| compound | space group | case | observed | functional | total magnetic moment per atom [μB per atom] |
|---|---|---|---|---|---|
| Mn3AuZn2 | Cmmm, No. 65 | uniaxial [001] strain of +1.6%, laterally clamped | - | DFT-PBEsol | 1.63 |
| CaCoP2O7 | P-1, No. 2 | - | - | DFT (r2SCAN) | 0.00 |
| cubic perovskite KCoF3 | - | in the unit cell of KCrF3 | - | DFT-PBE | 0.60 |
| VOCl | - | two-dimensional structure, biaxial in-plane strain ε = -2% | - | r2SCAN+rVV10 | 0.67 |
| Co2NiGe | Fm-3m | - | - | DFT (r2SCAN) | 0.85 |
| FeCl2 | R-3m, No. 166 | - | saturation moment per atom = 1.467 μB (single crystal, in a saturating field, 4.2 K, saturation magnetisation above the metamagnetic transition) | vdW-DF2 | 1.33 |
| W3MnCo4P4 | Pm, No. 6 | -0.8% biaxial strain parallel to (010) | - | DFT-PBEsol | 0.23 |
| TiMoS2Te2 | P-6m2, No. 187 | - | - | PBE+D3(BJ) | 0.04 |
| La2Mn2O3Se2 | I4/mmm, No. 139 | - | - | HSE03 | 0.00 |
| MnCo4Ni3 | P-4m2 | -2% uniaxial strain along [001] | - | DFT-PBEsol | 1.43 |
| Co | Fm-3m, No. 225 | - | saturation moment per atom = 1.7 μB (close-packed cubic) | PW91 | 1.65 |
| FeWS3Se | P3m1, No. 156 | 0.5 GPa | - | DFT (LDA) | 0.27 |